DFT results

Sn5Pt [I4/mcm] by DFT-r2SCAN → density of states at the Fermi energy including spin-orbit interaction 0.50 per eV per atom
strontium tetrafluoroborate [C2/m] by DFT-r2SCAN → mean atomic volume 11.4 Å^3/atom [observed: Sr(BF4)2 (Pbca): volume 14.03 Å³/atom (296 K, diffraction)]
CuIr2Y2 [C2/c] by DFT-r2SCAN → nearest-neighbour bond length d(Ir–Cu) 2.56 angstrom, nearest-neighbour bond length d(Y–Ir) 2.86 angstrom
Ba2MgPt3Sn4 [P-4m2] by DFT-r2SCAN → Drude plasma frequency 4.23 eV, root mean square (RMS) electron velocity on the Fermi surface 6.04 ×10⁵ m/s, λ × ρ0 17.5 ×10⁻¹⁶ Ω m², minimum plasma energy ħω_p 3.37 eV, maximum Drude plasma frequency 4.60 eV, resistivity–mean free path product along the best axis 14.6 ×10⁻¹⁶ Ω m²
MnGeSe3 [P21/m] by r2SCAN+rVV10 → magnetization M 0.67 μB/atom
NpScZnO6 [P-31c] by DFT-r2SCAN → calculated electronic band gap 0.99 eV
Rh12Ce4Si [Im-3m] by DFT-r2SCAN → B0 184 GPa
VNpRbCl6 [P-31c] by DFT-HSE06 → calculated smallest direct band-gap energy Eg,dir 3.80 eV
NbVRhPt [Pmmm] by DFT-r2SCAN → C44 135 GPa, C55 169 GPa, C66 132 GPa
Ga2PdMg6 [P-62m] by DFT-r2SCAN → mean atomic volume 19.1 Å^3/atom
Bi2In2Au2Rh [C2/m] by DFT-r2SCAN → average QTAIM atomic volume of Rh 20.0 Å3, average QTAIM atomic volume of Au 25.3 Å3, average QTAIM atomic volume of In 20.4 Å3, average QTAIM atomic volume of Bi 28.1 Å3
AuPt2B [R3m] by DFT-r2SCAN → EFG tensor eigenvalue Vzz for B 0.53 ×10²¹ V/m², electric field gradient asymmetry η at the boron nucleus 0.00, magnitude of CQ(B) 0.520 MHz, highest NQR transition frequency for B 0.260 MHz
Ba2NiZn6 [P-3m1] by DFT-r2SCAN → magnitude of CQ(Ni) 1.12 MHz, highest NQR transition frequency for Ni 0.562 MHz, EFG tensor eigenvalue Vzz for Zn -4.66 ×10²¹ V/m², electric field gradient asymmetry η at the zinc nucleus 0.39, magnitude of CQ(Zn) 13.7 MHz, highest NQR transition frequency for Zn 4.00 MHz
AlZnAsS [R3m] by r2SCAN shifted to the HSE06 gap → refractive index extrapolated to infinite wavelength 2.56, ion-clamped dielectric constant 6.53, 589 nm refractive index 2.72, optical anisotropy Δn in the long-wavelength limit 0.004, refractive-index anisotropy at 589 nm 0.004, direct-transition absorption onset at α = 1 × 10⁴ cm⁻¹ 2.86 eV
MoGaSr2O6 [P2_1/c] by r2SCAN+U → magnitude of CQ(Ga) 19.4 MHz, highest NQR transition frequency for Ga 9.84 MHz, EFG tensor eigenvalue Vzz for Mo 6.83 ×10²¹ V/m², electric field gradient asymmetry η at the molybdenum nucleus 0.11, magnitude of CQ(Mo) 3.63 MHz, highest NQR transition frequency for Mo 1.09 MHz
CrCuFrTe3 [P2_1/m] by r2SCAN+rVV10 → spontaneous magnetization 0.16 T, P(EF) 33 %